lithium niobite (LiNbO<sub>2</sub>) (P6<sub>3</sub>/mmc, No. 194), -2% uniaxial strain along [11-20] by DFT-PBEsol => mean atomic volume 9.3 Å³ per atom; vs measured: unstrained LiNbO2 (P63/mmc): volume 9.66 Å³/atom (diffraction)
K<sub>2</sub>BaSrI<sub>6</sub> (C2/m, No. 12) by r²SCAN+rVV10+SOC => mean atomic volume 44.6 Å³ per atom
Cs<sub>2</sub>NaAsBr<sub>2</sub>Cl<sub>4</sub> (I4/mmm, No. 139) by r²SCAN+rVV10 => mean atomic volume 30.0 Å³ per atom
indium(I) tetrafluoroborate (InBF<sub>4</sub>) (I-42m, No. 121) by hybrid DFT (HSE06) => mean atomic volume 18.5 Å³ per atom; vs measured: InBF4 (Pnma): volume 16.09 Å³/atom (diffraction)
Co<sub>4</sub>P<sub>4</sub>Se<sub>3</sub>S (R3, No. 146) by hybrid DFT (HSE06) => mean atomic volume 14.0 Å³ per atom
barium zirconium sulfide (BaZrS<sub>3</sub>) (Pm-3m, No. 221) by DFT-PBEsol => mean atomic volume 24.7 Å³ per atom
barium indate (Ba<sub>2</sub>In<sub>2</sub>O<sub>5</sub>) (I-42m, No. 121) by DFT-PBEsol => mean atomic volume 17.1 Å³ per atom; vs measured: Ba2In2O5 (Ima2): volume 16.97 Å³/atom (diffraction)
VMoSi2C4 (P3m1), at 4 GPa by DFT-PBEsol => mean atomic volume 11.0 Å³ per atom
Ag<sub>2</sub>Ga<sub>2</sub>STe<sub>3</sub> (C2, No. 5), at 3 GPa by PET-MAD-S 1.6 (machine-learned potential) => mean atomic volume 26.3 Å³ per atom
NaAgPtF6 (P312) by rev-vdW-DF2 => mean atomic volume 15.3 Å³ per atom
CdHg<sub>2</sub>Zn<sub>2</sub>Se<sub>5</sub> (I-4m2, No. 119), +1% biaxial strain in the (001) plane by CAM-B3LYP => mean atomic volume 27.0 Å³ per atom
TaW4 (R-3m), +1% biaxial strain in the (11-20) plane by DFT-PBEsol => mean atomic volume 16.2 Å³ per atom
Ca<sub>2</sub>Pt<sub>3</sub>Au<sub>3</sub>Al<sub>4</sub> (Cmmm, No. 65) by MS-PBEl => mean atomic volume 18.4 Å³ per atom
MnP-type platinum monogermanide, +3% biaxial strain in the (001) plane by r²SCAN+D3(BJ)-ATM => mean atomic volume 16.7 Å³ per atom; vs measured: unstrained PtGe (Pnma): volume 16.14 Å³/atom (diffraction)
HfRuCuSi<sub>2</sub> (I-4m2, No. 119), +1.5% biaxial strain in the (001) plane by DFT (r2SCAN) => mean atomic volume 14.7 Å³ per atom
Mg3V2O8 (Cmce), +0.5% biaxial strain in the (100) plane by MACE-MPA-0 (machine-learned potential) => mean atomic volume 11.6 Å³ per atom
ZrCuGa (F-43m, No. 216) by rMS-RPBEl => mean atomic volume 17.7 Å³ per atom
TaNb<sub>3</sub>CN (Imm2, No. 44) by DFT-PBEsol => mean atomic volume 13.7 Å³ per atom
BaYZn (P4/mmm, No. 123) by DFT (LDA) => mean atomic volume 29.8 Å³ per atom
Al<sub>4</sub>AsBi<sub>3</sub> (P-43m, No. 215) by DFT-PBEsol => mean atomic volume 29.5 Å³ per atom
Hf<sub>4</sub>PbSiAs<sub>6</sub> (I-42m, No. 121) by hybrid DFT (HSE06) => mean atomic volume 19.4 Å³ per atom
2H-niobium disulfide, -1.2% biaxial strain in the (0001) plane by HSE06+D3(BJ) => mean atomic volume 17.3 Å³ per atom
NaNbTe2 (No. 187) by PET-OMat-S (machine-learned potential) => mean atomic volume 26.2 Å³ per atom
Y<sub>4</sub>ScAl<sub>5</sub> (P4/mmm, No. 123) by DFT (r2SCAN) => mean atomic volume 22.5 Å³ per atom